Simulation summary

Formula  Symmetry  Case  Method  Remark  Result  experimental value
BePt  P4/mmm  (101) face  r2SCAN  -  γ_surf 1.7 J/m2  -
Sc12Cs5O8N8  P2/m  (001) face  r2SCAN+rVV10  -  γ_surf 0.1 J/m2  -
ZnYKTe3  Cmcm  -  G0W0 with spin-orbit coupling  -  theoretical VBM–CBM gap 2.5 eV  -
Os2ReHf3N  Fd-3m  (331) face  r2SCAN  -  γ_surf 2.9 J/m2  -
lithium peroxide  P-62m  -  r2SCAN  -  bulk modulus K 82 GPa  Li2O2 (P63/mmc): bulk modulus = 94.77 GPa (powder, synchrotron XRD in a diamond anvil cell to 57 GPa)
titanium triselenide  P21/m  -  r2SCAN  -  enthalpy of formation -0.9 eV per atom  -
Hf2Si2SbTe  P4/nmm  -  r2SCAN+rVV10  -  bulk modulus K 68 GPa  -
BaCu4Se2S  Cmcm  -  r2SCAN  -  volume 19 Å³/atom  -
InSc2CuS4  Pmma  -  r2SCAN+rVV10  -  enthalpy of formation -1.5 eV per atom  -
Ta17Se3S4  C2/m  -  r2SCAN+rVV10  -  average surface energy γ_avg of the Wulff particle 0.76 J/m2; surface area fraction of the dominant form on the equilibrium crystal shape 73 %; flatness of the equilibrium crystal shape 5.25; elongation of the equilibrium morphology 1.08; degree of sphericity of the equilibrium crystal habit 0.58; formation energy of a 5-nanometer particle -0.346 eV per atom  -
Zr2InN2  P4/nmm  -  r2SCAN  -  volume 15 Å³/atom  -
WTaY5O12  C2  (11-1) face  r2SCAN  may be polar  γ_surf 1.3 J/m2  -
PbBiAl2O5F  P42/m  -  HSE06  -  theoretical VBM–CBM gap 3.1 eV  -
TlInS2  C2/c  -  derived from a search for surface states (r2SCAN+rVV10)  -  fraction of the bulk semilocal band gap retained at the surface 100 %  -
RbCdBr3  Pnma  (111) surface  r2SCAN  -  γ_surf 0.2 J/m2  -
Nb5C6  Cmmm  -  r2SCAN  with most of the surface rearranged  average surface energy γ_avg of the Wulff particle 0.85 J/m2; surface area fraction of the dominant form on the equilibrium crystal shape 59 %; flatness of the equilibrium crystal shape 1.62; elongation of the equilibrium morphology 1.52; degree of sphericity of the equilibrium crystal habit 0.81; formation energy of a 5-nanometer particle -0.108 eV per atom  -